Simulation summary

Hg2Mo2O7 in P-1, #2
functional: r²SCAN+rVV10
V/N: 14.6 Å³/atom

ScIrV2O8 in Pnnm, #58
functional: r²SCAN+U
V/N: 12.5 Å³/atom

BaLa3Cu20Au4 in Pm, #6
functional: DFT-PBEsol
V/N: 15.3 Å³/atom

PrOsSi in Pnma, #62
functional: DFT-r2SCAN
V/N: 19.2 Å³/atom

YTh2CN2 in P-3m1
functional: DFT-r2SCAN
V/N: 17.2 Å³/atom

BiTa3Sb12O32 in P1
functional: DFT-r2SCAN
V/N: 13.5 Å³/atom

Ga2S3 in P42nm, #102
functional: HSEsol
V/N: 25.1 Å³/atom
observed: Ga2S3 (Cc): volume = 21.34 Å³/atom (294 K, diffraction)

KYMnO4 in Pbcm, #57
functional: DFT-r2SCAN
V/N: 12.7 Å³/atom

AlV3Mo6S18 in P63/mmc, #194
functional: DFT-r2SCAN
V/N: 17.7 Å³/atom

CsPt4CdB2 in I-42m, #121
functional: DFT-r2SCAN
V/N: 21.1 Å³/atom

Sr3Pb3Bi6Te16 in R-3m, #166
functional: r²SCAN+rVV10
V/N: 35.2 Å³/atom

alpha-CeS2
functional: DFT-r2SCAN
V/N: 22.5 Å³/atom
observed: CeS2 (Pnma): volume = 22.42 Å³/atom (diffraction)